## Lu2ZnS4 in R-3m, no. 166
DFT-r2SCAN results
mean atomic volume: 22.5 Å^3/atom

## HBr in Pnma
r²SCAN+D4 results
formation enthalpy: -0.27 eV per atom

## TbCu3FeTi3O12 in R-3, no. 148, temperature: 300
Boltzmann equation in PET-OMat, on a structure that the potential relaxed and DFT didn't results
remark: without scattering by spins
mean lattice thermal conductivity κ_L at 300 K (BTE, machine learning potential): 3.01 W m-1 K-1
MLIP-BTE lattice thermal conductivity κ_L in the best-conducting direction at 300 K: 3.01 W m-1 K-1
min. principal κ_L (300 K, BTE, MLIP): 3.01 W m-1 K-1
MLIP-based Boltzmann-transport lattice thermal conductivity anisotropy (highest/lowest direction) at 300 K: 1.00
average isotopically pure lattice thermal conductivity at 300 K (BTE, machine-learning potential): 3.02 W m-1 K-1
a-axis lattice thermal conductivity at 300 K (BTE, machine-learned potential): 3.01 W m-1 K-1

## Pd5InAs in P4/mmm
phonons alone in PBEsol, at 300 K results
electron λ_mfp(300 K): 31.9 nm

## LaBi3Ge3Se3S9 in Cc, no. 9
DFT-HSE06 results
calculated E_gap: 2.39 eV

## Cs4RbTl3Ni8Cr12O48 in R3, no. 146
r²SCAN+U results
mass per unit volume: 4.62 g/cm^3
signed distance to the hull of all other phases (positive above): 1 meV/atom

## α-GeSe
DFT-HSE06 results
calculated minimum direct band gap: 1.33 eV
expt.: smallest direct gap 1.21 eV (orthorhombic layered, 300 K, photoreflectance)

## MgTeBr in P2/m, no. 10
r²SCAN+rVV10 with independent particles and HSE06's gap results
spread in the absorption edge across light polarizations: 0.17 eV
ε_∞ (IPA): 5.35
photovoltaic efficiency limit for an absorber thickness of 500 nm: 7.8 %
absorption coefficient at 589 nm: 0.38 per μm